First-principles data

the Ta-Nb-Ga compound Ta3Nb3Ga2 [Pmm2, #25] (uniaxial [100] strain of -3%) was studied in PBEsol, where its maximum distance from Nb to its first-shell neighbors equals 3.184 angstrom and its average lateral strain equals 0.876 %.

Within PBE, Pb3S2Se [Cmcm] (remark: doubtful: the cells may differ in a second way, such as a distortion that only some of them made, so their differences needn't come from the stated change) is found to have a configurational energy (Imm2 ordering taken as zero) of -0.670 meV atom⁻¹.

ZnSnO2 [P4mm] was studied in PBE+D3(BJ) (remark: doubtful), where its hole effective mass mh* harmonically averaged over directions equals 1.089 m_0.

Within LDA, an ultrathin sheet of BSb (+2% equibiaxial in-plane strain) is found to have a softest optical mode frequency at q = 0 (negative if unstable) of 138.5 cm⁻¹.

AlGa2As2Sb [I-4m2, #119] was studied in PBE, where its cell parameter a equals 4.185 angstrom, its c-axis length equals 17.63 angstrom, its density equals 4.712 g/cm³, its average distance from each atom to its closest neighbor equals 2.536 angstrom, its d_min(Al–first shell) equals 2.507 angstrom and its maximum distance from Al to its first-shell neighbors equals 2.507 angstrom.

Sb6SeTe8 [Cm, #8] (shear strain of +2.4% between the [010] and [001] directions) was studied in PBE+D3(BJ) (remark: doubtful: the gap is so narrow that the bands may be crossed or inverted), where its computed minimum direct band gap equals 0.099 eV.

An ultrathin sheet of GeSb2S4 (+0.5% equibiaxial in-plane strain) was studied in vdW-DF-cx (remark: doubtful), where its valence band maximum below the vacuum level equals 6.01 eV.

the aluminum bismuth oxide AlBiO3 [R-3, #148] ((0001) biaxial strain, ε = +2.4%) was studied in PBE+D3(BJ), where its mean atomic volume equals 13.9 Å³ per atom.

the cadmium zinc selenide CdZn2Se3 [P3m1, #156] (uniaxial [11-20] strain of +1%) was studied in PBE (remark: without LO-TO splitting), where its highest phonon wavenumber at q = 0 (without LO–TO splitting) equals 225 cm⁻¹.

SnNiP2O8 [C2/m, #12] was studied in LDA, where its maximum atom-resolved spin moment equals 1.579 Bohr magnetons.

Ge was studied in PBEsol (remark: without LO-TO splitting), where its highest phonon wavenumber at q = 0 (without LO–TO splitting) equals 286 cm⁻¹. In experiments on it, the highest zone-centre phonon is 300.5 cm⁻¹ (diamond cubic, 300 K, micro-Raman spectroscopy).

Within PET-OMat-S (machine-learned potential), MgZnO2 [R-3m] (-2% biaxial strain in the (0001) plane) is found to have a mean atomic volume of 9.6 Å³ per atom.

Within PBE, the copper gallium tungsten oxide CuGaW2O8 [P2, #3] ((100) biaxial strain, ε = +0.75%) is found to have a computed minimum direct band gap of 0.537 eV.

NbRu3O8 [Cmmm] (+1% biaxial strain in the (100) plane) was studied in PBE, where its cell parameter a equals 6.650 angstrom, its lattice constant b equals 6.853 angstrom, its c-axis length equals 5.880 angstrom, its density equals 6.496 g/cm³, its average distance from each atom to its closest neighbor equals 1.974 angstrom and its d_min(O–first shell) equals 1.894 angstrom.

Within PW91, cubic RuSrO3 [Pm-3m, #221] is found to have a D(E) averaged from about 0.2 eV below to about 0.2 eV above EF of 0.565 states/eV per atom, a spin polarization around the Fermi energy of 4.28 % and a maximum atom-resolved spin moment of 0.886 Bohr magnetons. In experiments on RuSrO3 (Pnma), the ordered moment is 1.4 μB (for Ru, neutron powder diffraction).

Within PBE, Ge4WZrO8 [P2/m, #10] (remark: doubtful) is found to have a D(E) averaged from about 0.4 eV below to about 0.4 eV above EF of 0.240 states/eV per atom.

the tantalum molybdenum sulfide TaMo3S8 [P-6m2, #187] (uniaxial [0001] strain of +3%) was studied in GFN1-xTB (tight binding) (remark: doubtful: it relaxed to a cell whose proportions differ from the given one's by over 8%), where its D(E) averaged from about 0.4 eV below to about 0.4 eV above EF equals 0.208 states/eV per atom, its E(ε) − E(0) equals 3.479 meV atom⁻¹ and its uniaxial normal stress (compression negative) equals 1.956 GPa.

Within PBE+U, the rubidium sodium iron oxide Rb4NaFeO4 [Pmmn, #59] is found to have a mean atomic volume of 22.9 Å³ per atom.

V4HfS5Se5 [P3m1, #156] was studied in rSCAN, where its D(E) averaged from about 0.4 eV below to about 0.4 eV above EF equals 0.480 states/eV per atom, its spin polarization around the Fermi energy equals 71.65 % and its maximum atom-resolved spin moment equals 1.278 Bohr magnetons.

PtTiS2Se2 [P2/m, #10] (in the unit cell of HfPtS2Se2) was studied in B3LYP, where its computed bandgap energy equals 1.17 eV.

Within PBEsol, the gallium aluminum arsenide GaAl3As4 [Amm2, #38] ((100) biaxial strain, ε = +1.2%) is found to have a mean atomic volume of 23.3 Å³ per atom.

AgLiN2O4 [Cm, #8] was studied in PBE, where its ΔHf equals -0.52 eV atom⁻¹.

HfTaNi6 [P-6m2] was studied in PW91, where its D(E) averaged from about 0.2 eV below to about 0.2 eV above EF equals 0.462 states/eV per atom.

Within PBE, AgIn [P-6m2] (+4.5% biaxial strain in the (0001) plane) is found to have a mean atomic volume of 22.5 Å³ per atom.

Within PBE+D3(BJ), the vanadium tin selenide VSnSe4 [P3m1, #156] ((0001) biaxial strain, ε = -2%) is found to have a cell parameter a of 3.571 angstrom, a c-axis length of 12.06 angstrom, a density of 6.053 g/cm³, an average distance from each atom to its closest neighbor of 2.596 angstrom, a d_min(Se–first shell) of 2.527 angstrom and a maximum distance from Se to its first-shell neighbors of 2.665 angstrom.

vacancy-ordered double perovskite Cs2GeCl6 [Fm-3m] was studied in PW91, where its mean atomic volume equals 32.6 Å³ per atom. Measurements on Cs2GeCl6 (Fm-3m) find a volume of 29.56 Å³/atom (diffraction).

Within PBE+U, YSe2VO8 [Aem2, #39] is found to have a cell parameter a of 10.84 angstrom, a lattice constant b of 7.342 angstrom and a c-axis length of 8.177 angstrom. Measurements on it find a = 10.404, b = 7.59, c = 7.834 Å (298 K, diffraction, on the paper's own axes).

the yttrium aluminum oxide YAlO3 [R-3c, #167] ((0001) biaxial strain, ε = +2.25%) was studied in PBEsol (remark: without LO-TO splitting), where its highest phonon wavenumber at q = 0 (without LO–TO splitting) equals 720 cm⁻¹.

Within PBEsol, the lithium iron cobalt oxide Li4Fe3CoO8 [R-3m, #166] is found to have a computed bandgap energy of 0.00 eV.

B2 AlRh was studied in TPSS (remark: doubtful), where its average Fermi velocity equals 5.243 10⁵ m/s.

the potassium lithium tin nitride KLiSnN2 [P-4m2, #115] was studied in PBE, where its density equals 3.628 g/cm³, its average distance from each atom to its closest neighbor equals 2.270 angstrom, its cell parameter a equals 3.737 angstrom, its c-axis length equals 6.319 angstrom and its average of the 4 shortest interatomic distances from the Sn site equals 2.127 angstrom.

Within HSE06@PBE, β-Si3N4 (pressure: 5 GPa) is found to have a computed bandgap energy of 5.85 eV. As measured, Si3N4 (amorphous) at ambient pressure has a band gap of 5.0 eV (stoichiometric).